{"compound": "ZrZnKF7", "space_group": "Cmcm", "method": "HSE06 hybrid DFT", "calculated lowest direct bandgap [eV]": 8.28}
{"compound": "YAsO4", "space_group": "P21/c", "method": "HSE06 hybrid DFT", "calculated lowest direct bandgap [eV]": 6.14}
{"compound": "pirquitasite (silver zinc tin sulfide)", "space_group": "I-4", "method": "r2SCAN meta-GGA", "calculated lowest direct bandgap [eV]": 0.96}
{"compound": "Na13Nb4O17", "space_group": "P-1", "method": "HSE06 hybrid DFT", "calculated lowest direct bandgap [eV]": 3.18}
{"compound": "SrGeN2", "space_group": "P21/c", "method": "HSE06 hybrid DFT", "calculated lowest direct bandgap [eV]": 4.01, "calculated band-gap energy (incl. SOC) [eV]": 3.94}
{"compound": "Ag24OS7Br8", "space_group": "P-1", "method": "r²SCANh", "calculated lowest direct bandgap [eV]": 1.09, "calculated band-gap energy (incl. SOC) [eV]": 1.04, "ρ [g/cm3]": 6.55, "signed distance to the hull of all other phases (positive above) [meV per atom]": 64}
{"compound": "strontium orthogermanate (Sr2GeO4)", "space_group": "Fd-3m", "method": "HSE06 hybrid DFT", "calculated lowest direct bandgap [eV]": 3.30}
{"compound": "Ba10(O2)(PO4)6", "space_group": "P-1", "method": "HSE06 hybrid DFT", "calculated lowest direct bandgap [eV]": 4.55}
{"compound": "thallium(I) orthovanadate (Tl3VO4)", "space_group": "Imm2", "method": "HSE06 hybrid DFT", "calculated lowest direct bandgap [eV]": 3.58, "calculated band-gap energy (incl. SOC) [eV]": 3.23}
{"compound": "Hf2Pa2Ba2N7", "space_group": "P-4m2", "method": "r²SCAN+rVV10", "calculated lowest direct bandgap [eV]": 0.95, "calculated band-gap energy (incl. SOC) [eV]": 0.34}
{"compound": "ScAl3N4", "space_group": "I-42m", "method": "HSE06 hybrid DFT", "calculated lowest direct bandgap [eV]": 4.46}
{"compound": "SrLa2Sc2Al2SiO12", "space_group": "I41/acd", "method": "HSE06 hybrid DFT", "calculated lowest direct bandgap [eV]": 5.38, "calculated band-gap energy (incl. SOC) [eV]": 5.36, "ρ [g/cm3]": 4.77, "signed distance to the hull of all other phases (positive above) [meV per atom]": 24}
{"compound": "IrPO4", "space_group": "Cmcm", "method": "HSE06 hybrid DFT", "calculated lowest direct bandgap [eV]": 2.83, "calculated band-gap energy (incl. SOC) [eV]": 2.90}
{"compound": "AlGeSe", "space_group": "R-3m", "method": "HSE06+D3", "calculated lowest direct bandgap [eV]": 1.49, "calculated band-gap energy (incl. SOC) [eV]": 1.06, "ρ [g/cm3]": 4.25, "signed distance to the hull of all other phases (positive above) [meV per atom]": 15}
{"compound": "ReMoON3H2", "space_group": "Pm", "method": "HSE06 hybrid DFT", "calculated lowest direct bandgap [eV]": 2.71}
{"compound": "magnesium tin nitride (MgSnN2)", "space_group": "R-3m", "method": "HSE06 hybrid DFT", "calculated lowest direct bandgap [eV]": 3.42, "calculated band-gap energy (incl. SOC) [eV]": 3.15, "experiment": "MgSnN2 (alloy, Fm-3m): band gap 2.3 eV"}
{"compound": "NdSbO4", "space_group": "C2/c", "method": "HSE06 hybrid DFT", "remark": "4f levels left out", "calculated lowest direct bandgap [eV]": 4.06}
{"compound": "HgTe2O5", "space_group": "Pbcn", "method": "HSE06 hybrid DFT", "calculated lowest direct bandgap [eV]": 3.13}
{"compound": "B9C2N9", "space_group": "R3m", "method": "r2SCAN meta-GGA", "calculated lowest direct bandgap [eV]": 6.20}
{"compound": "MgAlGeN3", "space_group": "Cc", "method": "HSE06 hybrid DFT", "calculated lowest direct bandgap [eV]": 4.55}
{"compound": "RuBO3", "space_group": "R-3c", "method": "HSE06 hybrid DFT", "calculated lowest direct bandgap [eV]": 2.33}
{"compound": "CuKRbP", "space_group": "Pnma", "method": "HSE06 hybrid DFT", "calculated lowest direct bandgap [eV]": 1.74, "calculated band-gap energy (incl. SOC) [eV]": 1.74}
{"compound": "BiLu7O12", "space_group": "C2/c", "method": "HSE06 hybrid DFT", "calculated lowest direct bandgap [eV]": 3.76, "calculated band-gap energy (incl. SOC) [eV]": 3.39}
{"compound": "AgHfF7", "space_group": "P21", "method": "HSE06 hybrid DFT", "calculated lowest direct bandgap [eV]": 2.49, "calculated band-gap energy (incl. SOC) [eV]": 2.29}
{"compound": "weberite-type TaLa3O7", "method": "r²SCANh", "calculated lowest direct bandgap [eV]": 4.98, "calculated band-gap energy (incl. SOC) [eV]": 4.83, "ρ [g/cm3]": 7.17, "signed distance to the hull of all other phases (positive above) [meV per atom]": -53, "experiment": "band gap 4.6 eV (orthorhombic weberite)"}
{"compound": "La2MgSiO6", "space_group": "R-3", "method": "HSE06 hybrid DFT", "calculated lowest direct bandgap [eV]": 5.61, "calculated band-gap energy (incl. SOC) [eV]": 5.41}
{"compound": "Gd2W4O15", "space_group": "P21/c", "method": "HSE06 hybrid DFT", "calculated lowest direct bandgap [eV]": 5.49, "calculated band-gap energy (incl. SOC) [eV]": 5.40}
{"compound": "V2Sc2O7", "space_group": "Fd-3m", "method": "HSE06 hybrid DFT", "calculated lowest direct bandgap [eV]": 2.63, "ρ [g/cm3]": 4.47, "signed distance to the hull of all other phases (positive above) [meV per atom]": 61}
{"compound": "ThCuCsSe2S", "space_group": "Cmcm", "method": "HSE06 hybrid DFT", "calculated lowest direct bandgap [eV]": 2.71, "calculated band-gap energy (incl. SOC) [eV]": 2.67}
{"compound": "Ca2Ge3O8", "space_group": "C2/m", "method": "HSEsol", "calculated lowest direct bandgap [eV]": 5.52, "ρ [g/cm3]": 4.79}
{"compound": "C8H", "space_group": "P-3m1", "method": "HSE06 hybrid DFT", "calculated lowest direct bandgap [eV]": 4.80}
{"compound": "VTl2F7", "space_group": "Fd-3m", "method": "HSE06 hybrid DFT", "calculated lowest direct bandgap [eV]": 2.10}